DFT results

SnNbO3F in P21/c
functional: r2SCAN+rVV10
theoretical density: 5.56 g/cc
cohesive energy (E_coh): 5.86 eV/atom

orthorhombic Al3CsIr4Pt4Sc7Te2 in Pmmm
functional: r2SCAN
theoretical density: 9.03 g/cc
decomposition energy ΔEd (compound minus competing phases): 61 meV atom⁻¹
cohesive energy (E_coh): 5.73 eV/atom
DOS at EF: 0.24 per eV per atom

orthorhombic Mo3N2O14 in Imm2, (010)-oriented surface
functional: band alignment in G0W0 (on r2SCAN's bands)
G0W0 ionization potential: 9.28 eV
E_vac − E_CBM (G0W0, most stable face): 6.03 eV

double perovskite CaO6Sr2W in P2_1/c
functional: DD-r2SCANH with spin-orbit coupling
computed electronic band gap: 5.65 eV
measured: optical gap = 3.6 eV (at room temperature, from the onset of optical absorption)

monoclinic Ag3Al5S9 in Cc, P at the S position
functional: r2SCAN+rVV10, against HSE06's band edges
dopant acceptor ionization energy EA − EV: 0.48 eV
trap depth of the deepest defect level, relative to the nearest band edge: 0.48 eV

rhombohedral Hf3N4Na2 in R-3m
functional: PBEsol
heat of formation: -1.40 eV/atom

monoclinic F6MgZr in P2_1/c
functional: r2SCAN
magnetization M: 0.00 μ_B/atom

MgMn2O3 in P-3m1, (01-12) surface
functional: r2SCAN+U
surface formation energy: 0.87 J m-2